Calculated properties

The (11-20) surface plane of B4PAsSb2 (space group R3m) (3.5 Å thick layer) was studied in HISS, where its calculated smallest direct gap equals 2.403 eV. Within LDA, the (11-20) surface plane of Al4P3As (space group P3m1) (9.7 Å thick layer) is found to have a calculated smallest direct gap of 1.812 eV. Fr5Br2I3 (space group C2/m) was studied in HSE12, where its calculated smallest direct gap equals 4.779 eV. Within N12-SX, the (100) surface plane of Cs2CdAsH (space group P21/m) (14.5 Å thick layer) is found to have a calculated smallest direct gap of 1.282 eV. The (001) surface plane of Li2O (dilithium oxide) (space group P42/mnm) (12.2 Å thick layer) was studied in r²SCAN, where its calculated smallest direct gap equals 3.700 eV. Within HSE06, a 2D sheet of hexagonal zinc thioindate (space group P63mc) (2 ML) (remark: doubtful: the k-points may have missed a band edge, or a crossing of bands) is found to have a calculated smallest direct gap of 0.208 eV. In experiments on ZnIn2S4 (hexagonal layered, P63mc), the optical gap is 2.98 eV (few layers, 2 layers, optical absorption). Within HSE06+D3(BJ), a 2D sheet of Nb2Mo2S3Se5 (space group Cm) (2 ML) is found to have a calculated smallest direct gap of 0.387 eV. The (100) surface plane of Ba2SrCl6 (space group Immm) (10.1 Å thick layer) was studied in HSE06, where its calculated smallest direct gap equals 5.941 eV. Within PBEsol, the (100) surface plane of CsCuBr3 (cesium tribromocuprate(II)) (space group I4/mmm) (11.0 Å thick layer) (remark: doubtful: the gap is so narrow that the bands may be crossed or inverted) is found to have a calculated smallest direct gap of 0.041 eV. Within SCAN+rVV10, the (010) surface of K2TlBr3 (space group Immm) (9.8 Å film) is found to have a calculated smallest direct gap of 4.124 eV. The (11-20) surface of Li4ZnN2 (space group R-3m) (9.0 Å film) was studied in r²SCAN, where its calculated smallest direct gap equals 1.642 eV. Within vdW-DF2, the (001) surface of LuBiO4 (space group P2/c) (10.8 Å film) is found to have a calculated smallest direct gap of 0.980 eV.